Task: estimate the r²SCAN+D3(BJ) result for an Y$_{Lu}$ center in CsLuTe$_{2}$ (space group P6$_{3}$/mmc) (1 in 8).
Answer: calculated widest DOS gap near the Fermi level E$_{F}$ 1.631 eV and calculated gap between the highest occupied and lowest unoccupied levels 1.631 eV

Task: estimate the rVV10 result for a Li$_{i}^{0}$ center in perovskite CaCsH$_{3}$ (space group Pm$\bar{3}$m) (40-atom cell).
Answer: calculated widest DOS gap near the Fermi level E$_{F}$ 3.038 eV and calculated gap between the highest occupied and lowest unoccupied levels 0.000 eV

Task: estimate the HSE06 result for Ge substituting for As in BaNi2As2O8 (space group R-3) (1 in 8).
Answer: calculated widest DOS gap near the Fermi level E$_{F}$ 4.055 eV, calculated gap between the highest occupied and lowest unoccupied levels 0.550 eV, total spin magnetic moment of the cell 15 Bohr magnetons and largest atomic spin magnetic moment 1.748 Bohr magnetons

Measurements on Ga0.75Al0.25As (alloy, F-43m) find a band gap of 1.81 eV (film, 300 K, direct, reflectivity).
Task: estimate the PBEsol+D3(BJ) result for ordered Ga$_{0.75}$Al$_{0.25}$As (space group Pmm2).
Answer: calculated widest DOS gap near the Fermi level E$_{F}$ 0.663 eV and calculated gap between the highest occupied and lowest unoccupied levels 0.663 eV

When undoped Cd0.75Zn0.25O (alloy, Fm-3m) is measured, the optical gap is 2.8 eV.
Task: estimate the HSE06 result for a S$_{O}$ center (site 2 of 3) in ordered Cd$_{0.75}$Zn$_{0.25}$O (space group Pmn2$_{1}$) (1 in 16).
Answer: calculated widest DOS gap near the Fermi level E$_{F}$ 1.268 eV and calculated gap between the highest occupied and lowest unoccupied levels 1.268 eV

Task: estimate the DSH result for ordered CdSe$_{0.75}$Te$_{0.25}$ (space group P3m1).
Answer: calculated widest DOS gap near the Fermi level E$_{F}$ 1.242 eV and calculated gap between the highest occupied and lowest unoccupied levels 1.242 eV

Q: What does HSE06 give for a Cl$_{O}$ center in Bi$_{2}$Ca$_{4}$O (space group I4/mmm) (1 in 5)?
A: The calculated widest DOS gap near the Fermi level E$_{F}$ is 1.533 eV and the calculated gap between the highest occupied and lowest unoccupied levels is 0.000 eV.

Task: estimate the r2SCAN result for a v$_{S}^{0}$ center (site 3 of 5) in Pb$_{7}$S$_{5}$SeTe (space group Cm) (42-atom cell).
Answer: calculated widest DOS gap near the Fermi level E$_{F}$ 0.573 eV and calculated gap between the highest occupied and lowest unoccupied levels 0.573 eV

Measurements on undoped MgO3Ti (R-3) find a band gap of 3.7 eV (298 K).
Task: estimate the M06-2X result for a Pd$_{Ti}$ center in geikielite (MgO$_{3}$Ti) (1 in 8).
Answer: calculated widest DOS gap near the Fermi level E$_{F}$ 7.450 eV and calculated gap between the highest occupied and lowest unoccupied levels 7.450 eV

Task: estimate the HSE06 result for C$_{6}$N$_{6}$NiPt (space group Fm$\bar{3}$m).
Answer: calculated widest DOS gap near the Fermi level E$_{F}$ 5.613 eV, calculated gap between the highest occupied and lowest unoccupied levels 5.613 eV and largest atomic spin magnetic moment 1.723 Bohr magnetons

Task: estimate the HSEsol result for a Cd$_{Tl}$ center in I$_{2}$KTl (space group R$\bar{3}$m) (1 in 7).
Answer: calculated widest DOS gap near the Fermi level E$_{F}$ 1.744 eV, calculated gap between the highest occupied and lowest unoccupied levels 0.960 eV, total spin magnetic moment of the cell 1 Bohr magnetons and largest atomic spin magnetic moment 0.342 Bohr magnetons

Task: estimate the HSE06 result for MgZn7S7Te (space group P1).
Answer: calculated widest DOS gap near the Fermi level E$_{F}$ 2.127 eV and calculated gap between the highest occupied and lowest unoccupied levels 2.127 eV